Simulation summary

Q: What does LDA give for AlB2-type TaB₂ (P6/mmm, hexagonal)?
A: The V/N is 8.8 A^3/atom.
When it is measured, the volume is 8.98 Å³/atom (diffraction).